DFT results

1. CuAlSeS in Pmm2, #25: r2SCAN+rVV10 atomic volume 19.7 A^3/atom
2. Zr3RhO in Cmcm: r2SCAN meta-GGA K_0 167 GPa
3. Cd5TeS4 in P3m1, #156: r2SCAN+rVV10 K_0 57 GPa
4. Ba3ErMn2O9 in P6_3/mmc, #194: r2SCAN meta-GGA atomic volume 13.7 A^3/atom; vs experiment: Ba3ErMn2O9 (Cmc21): volume = 14.12 Å³/atom (diffraction)